[PBEsol] pyrite-type silicon(IV) oxide (space group #205), at p = 8 GPa: computed band gap = 4.41 eV; vs experiment: SiO2 (phase not stated) at ambient pressure: band gap = 9.1 eV (298 K)
[GW (G0W0@PBE)] tetragonal lead(II) titanate, biaxial ε∥ = -1.2%, (001) plane: computed band gap = 3.32 eV
[optB88-vdW] HfSnS2Se2 (space group #156), biaxial ε∥ = -1%, (0001) plane: computed band gap = 0.16 eV
[LDA] Co5NiSi3 (space group #38): computed band gap = 0.00 eV
[HSE06@PBE] zinc monoselenide (ZnSe), biaxial ε∥ = -0.75%, (110) plane: computed band gap = 2.38 eV; vs experiment: ZnSe (F-43m): band gap = 2.7 eV (p-type)
[HSE06@PBE] In3GaTe4 (space group P3m1), -3% biaxial strain in the (0001) plane: computed band gap = 1.22 eV
[HSE06@PBE] Tl2Na2PBr (space group #99), at the lattice parameters of Cs2Na2PBr: computed band gap = 0.93 eV
[HSE06@PBE] Mg2PbSe2S (space group #36): computed band gap = 2.79 eV
[HSEsol] Zn4TeSe3 (space group R3m): computed band gap = 1.43 eV
[WC] TiCoSi (space group #62): computed band gap = 0.00 eV
[PBE] hexagonal InGaO3 (space group #194), biaxial ε∥ = -4.5%, (11-20) plane: computed band gap = 1.44 eV; vs experiment: unstrained InGaO3 (β-Ga2O3 type, C2/m): band gap = 3.3 eV (approximate)
[LDA] rutile germanium(IV) oxide (space group #136), biaxial ε∥ = +0.75%, (001) plane: computed band gap = 1.06 eV; vs experiment: unstrained GeO2 (rutile, P42/mnm): band gap = 4.68 eV (10 K, optical absorption)
[PBEsol] NiMn (space group P4/mmm), +1.5% uniaxial strain along [001]: computed band gap = 0.00 eV; vs experiment: unstrained NiMn (L1_0, P4/mmm): band gap = 0 eV (a metal, no gap)
[PBE] MnPt3O8 (space group C2/m) (remark: doubtful: the gap is so narrow that the bands may be crossed or inverted): computed band gap = 0.05 eV
[LDA] In2GaAlS6 (space group #146), ordering with R3 symmetry, 25% of pairs unlike: computed band gap = 0.78 eV
[PBEsol] CsRbW4N12 (space group #216), at the lattice parameters of CsRbW4O12: computed band gap = 0.00 eV
[PBE] BeGa2O4 (space group #11), biaxial ε∥ = +2.4%, (001) plane: computed band gap = 2.45 eV
[B3PW91] BaK2S2 (space group #164), uniaxial strain ε = +1% along [11-20]: computed band gap = 4.22 eV
[HSE06] ZrSn2S6 (space group #164): computed band gap = 1.78 eV
[HSE06@PBE] Al3GaN4 (space group Pm-3m), +1.5% biaxial strain in the (001) plane: computed band gap = 2.92 eV; vs experiment: Al3GaN4 (alloy, P63mc): band gap = 5.2 eV (film, doped, 295 K, photoluminescence)
[LDA] K2AgAlCl6 (space group #225), ε_biax = +1.6% in the (001) plane, all other strains zero: computed band gap = 1.63 eV
[GW (G0W0@LDA)] MoSeTe (space group P63mc) (remark: doubtful): computed band gap = 0.79 eV
[rSCAN] lutetium orthoaluminate (LuAlO3) (space group #161): computed band gap = 6.03 eV
[HSE06@PBE] SnSSe (space group P3m1), P3m1 order with 40% unlike pairs: computed band gap = 1.05 eV; vs experiment: SnSSe (alloy, P-3m1): band gap = 1.59 eV (nanostructure, diffuse reflectance)